DFT results

r2SCAN run on monoclinic VNbAsP(101) surface (No. 11) finished: surface energy γ = 1.45 J/m²
r2SCAN+rVV10 run on HfMo2O6 (P21/c) finished: cell volume per atom = 11.3 Å³ per atom
r2SCAN+U run on triclinic V3ScO6 (No. 1) finished: bulk modulus B_0 = 209 GPa
r2SCAN run on hexagonal SnAlNi3 (No. 194) finished: theoretical energy gap = 0.00 eV
r2SCAN run on orthorhombic IrGdO3 (No. 44) finished: E_form = -2.15 eV/atom
r2SCAN run on triclinic Ga2ZnSrS5 (No. 1) finished: net magnetic moment μ = 0.00 μB/atom
r2SCAN+rVV10 run on cubic V2IrO7 (No. 205) finished: cell volume per atom = 15.6 Å³ per atom
r2SCAN run on orthorhombic Ni2MoSi2 (No. 36) finished: crystal density = 6.99 g cm⁻³, energy above the convex hull of competing phases = 174 meV atom⁻¹, cohesive energy per atom = 5.19 eV/atom, D(E_F) = 0.29 per eV per atom
r2SCAN+rVV10 run on BiAlSe2F4 (P3) finished: cell volume per atom = 18.9 Å³ per atom
HSE06 run on rhombohedral Ba2V3O3PF18 (No. 155) finished: E_form = -3.08 eV/atom
r2SCAN+rVV10 run on monoclinic PdAs2S4 (No. 14) finished: cell volume per atom = 21.9 Å³ per atom
r2SCAN+rVV10 run on monoclinic As2Te3(40-1) surface finished: surface energy γ = 0.28 J/m²
r2SCAN+rVV10 run on monoclinic La2SiN2S2 (No. 4) finished: cell volume per atom = 20.8 Å³ per atom
r2SCAN run on triclinic HfAuTlO5 (No. 1) finished: cell volume per atom = 14.1 Å³ per atom
r2SCAN run on CaMn2N2 (P-3m1) finished: theoretical direct band gap = 0.50 eV
r2SCAN run on triclinic Ba3Ge4O6 (No. 2) finished: E_form = -2.08 eV/atom
r2SCAN+U+rVV10 run on monoclinic Mo2NiO7 (No. 15) finished: theoretical direct band gap = 2.48 eV
r2SCAN run on tetragonal AlNb3 (No. 123) finished: cell volume per atom = 17.5 Å³ per atom
r2SCAN run on trigonal AlSbSiO6 (No. 143) finished: theoretical energy gap = 2.18 eV
r2SCAN+U run on infinite-layer CuSrO2 (remark: not an altermagnet) finished: current spin polarization along the optimal direction = 0.00 %, maximum altermagnetic spin splitting = 0.00 eV, average AM spin splitting = 0.000 eV
r2SCAN+rVV10 run on cubic Fe7Ge(110) surface (No. 225) finished: surface energy γ = 2.48 J/m²
r2SCAN run on cubic MgO (No. 205) finished: cell volume per atom = 11.1 Å³ per atom [experimental value: MgO (Fm-3m): volume 9.34 Å³/atom (diffraction)]
r2SCAN run on tetragonal CrSi2(110) surface (No. 139), without spin polarization finished: surface energy γ = 2.18 J/m²
r2SCAN run on orthorhombic Mg2PbO4 (No. 51) finished: bulk modulus B_0 = 134 GPa